DFT results

Q: What does PET-OMat-S (machine-learned potential) give for SrTiNi2Bi2 (R3m) (remark: without LO-TO splitting)?
A: The maximum zone-center phonon frequency (no LO-TO splitting) is 251 cm^-1.

Task: estimate the DFT (PBE) result for SnCa2O4 (#55) (uniaxial strain ∥ [001]: -1%).
Answer: cell volume per atom 13 Å^3/atom
Experimentally, unstrained SnCa2O4 (Pbam) has a volume of 13.02 Å³/atom (diffraction).

Q: What does r2SCAN meta-GGA give for ThCr2Si2-type Pd2SrSb2 (#139)?
A: The density of states within about 0.2 eV of the Fermi energy is 0.364 states/eV per atom.

Q: What does HSE06@PBE give for Hg3Mg3Se5S (#8) (biaxially strained by +0.5% in the (001) plane)?
A: The computed energy gap is 1.1 eV.

Task: estimate the DFT (PBEsol) result for MgSiAs2 (Pna21).
Answer: frequency of the lowest Γ-point optical mode (negative values denote imaginary frequencies) 56.13 cm^-1, mean clamped-ion dielectric constant 10.18 and long-wavelength index of refraction (isotropic average) 3.190

Q: What does DFT-LDA give for Hf2Cd (I4/mmm)?
A: The density of states within about 0.2 eV of the Fermi energy is 0.710 states/eV per atom and the average band velocity magnitude at EF is 3.286 10⁵ m/s.

Task: estimate the WC result for ordered Hg0.5Mg0.5S (#186).
Answer: ΔEf -0.8 eV/atom

Q: What does DFT (PBE) give for SnSiO4 (Cc) (+5.4% shear strain between [010] and [001])?
A: The E(ε) − E(0) is 2.404 meV atom⁻¹ and the shear component of the stress tensor is 0.770 GPa.

Task: estimate the PET-OMAD-S (machine-learned potential) result for CdZn5Te6 (P3m1).
Answer: cell volume per atom 29 Å^3/atom

Q: What does DFT (PBE) give for Co2Ge (#62)?
A: The density of states within about 0.4 eV of the Fermi energy is 1.020 states/eV per atom, the spin polarization near EF is -19.21 % and the maximum site-projected spin moment is 0.594 μB.

Task: estimate the r2SCAN meta-GGA result for InAg (#164) (remark: doubtful: the k-mesh, or the interpolation on it, may be too coarse).
Answer: density of states within about 0.2 eV of the Fermi energy 0.379 states/eV per atom and average band velocity magnitude at EF 9.186 10⁵ m/s

Q: What does PW91 give for Ni3Hf2Si4 (#64) (biaxially strained by +1% in the (001) plane)?
A: The density of states within about 0.4 eV of the Fermi energy is 0.413 states/eV per atom.

Task: estimate the rev-vdW-DF2 result for Hf4N3 (#139).
Answer: density of states within about 0.2 eV of the Fermi energy 0.441 states/eV per atom

Q: What does PW91 give for Ga3Al4P5As2 (#160)?
A: The ΔEf is -0.5 eV/atom.

Task: estimate the DFT (PBE) result for ordered AgAl0.5Ga0.5S2 (#82).
Answer: cell volume per atom 22 Å^3/atom

Task: estimate the DFT (PBE) result for L21 ZnNi2Ge (remark: without LO-TO splitting).
Answer: maximum zone-center phonon frequency (no LO-TO splitting) 205 cm^-1